TiO, (10-11) film, about 7 Å thick, with N for the outermost O by r2SCAN -> density of states within about 0.2 eV of the Fermi level 0.298 states/eV per atom, spin polarisation near the Fermi level -5.59 %, largest spin moment on one atom 0.225 μB
Ti4CrFe2Ni intermetallic (R3m) by PBE (remark: without LO-TO splitting) -> highest zone-center phonon frequency 280 cm-1
zirconium ruthenium tungsten silicide Zr3Ru2WSi3 (Amm2) by MACE-MPA-0 (machine-learned potential) -> bulk modulus 191 GPa
hexagonal close-packed Pd, neutral boron interstitial, 36-atom cell by PBEsol -> largest shift of a host atom 0.090 Å
MgZnGe2O6 (R3), gallium-on-germanium substitution (site 2 of 2), 12.5% Ga by PBE -> net spin moment of the cell 0.998 μB, largest spin moment on one atom 0.076 μB
HfZrSi2O8 (I-4m2), B substituting for Si (site 1 of 2), 1 in 6 by PBE -> computed widest gap near the Fermi level 4.445 eV, computed gap between filled and empty levels 0.248 eV
Sn4Ge2HfSiO16 (Fmmm) by r2SCAN -> computed band gap 2.12 eV
Ba2HfZrSO5 (Imma) by SevenNet-0 (machine-learned potential) -> formation energy -3.05 eV/atom
SnGeSb2(110) surface (I-42d), 5.7 Å film by PBEsol -> work function 4.38 eV
FeAlO2Cl2 (Pmm2) by rev-vdW-DF2 (remark: not the ground state) -> volume 15.4 Å³/atom
magnesium cadmium zinc telluride MgCdZnTe3 (P63mc), (10-10) surface, 11.6 Å film by PBEsol -> electron affinity 3.77 eV
SiGe (C2/c), neutral germanium monovacancy, 32-atom cell, Ge-rich by AM05 (remark: doubtful: it includes the strain energy of another functional's geometry) -> formation energy 1.55 eV
HfTiZr2Si4O16 (C2) by PBE0 -> computed widest gap near the Fermi level 4.765 eV, computed gap between filled and empty levels 4.765 eV
AlGa3P4 (P-43m) by revPBE (remark: doubtful: it includes the strain energy of another functional's geometry) -> energy of mixing from AlP and GaP in the F-43m structure 2.207 meV/atom
LiOH, neutral hydrogen monovacancy in a sheet, 24-atom cell by PBE (remark: doubtful) -> electron affinity 4.47 eV
Sb2SeTe2 (R3m), 2D slab, 1 layer by HSEsol (remark: doubtful) -> ionization energy 5.74 eV
Ge2ScSbTe5 (Cm), (010) surface, 5.9 Å film by PBE (remark: doubtful: it includes the strain energy of another functional's geometry) -> surface energy 0.07 J/m2
CoCu intermetallic (P-6m2), (11-20) surface, 6.2 Å film by PBE -> mean distance to the nearest neighbour 2.393 Å, distance between the film's outermost nuclei 4.979 Å, shortest distance between two atoms 2.310 Å
Sr2OS(11-20) surface (R-3m), 7.8 Å film by PBE0@PBE -> computed band gap 3.96 eV
Sn2GeSiO8 (I-4) by PBEsol -> lattice constant a 4.757 Å, lattice constant c 10.70 Å
indium oxide In2O3 (P3121), (0001) surface, 4.9 Å film by PBEsol -> mean distance to the nearest neighbour 2.030 Å, distance between the film's outermost nuclei 4.458 Å, shortest distance between two atoms 1.972 Å
T′-phase Nd2CuO4 by PBE -> density of states within about 0.2 eV of the Fermi level 1.428 states/eV per atom, spin polarisation near the Fermi level 94.40 %, largest spin moment on one atom 2.793 μB; vs measured: ordered moment 1.3 μB (for Nd, 0.4 K, neutron diffraction)
sodium bismuth telluride NaBiTe2 (R-3m), (11-20) surface, 4.5 Å film by PBE -> surface energy 0.19 J/m2
K4Na4Si3GeAs8 (C2) by PBEsol (remark: doubtful) -> hole mass (harmonic mean over directions) 1.317 m_e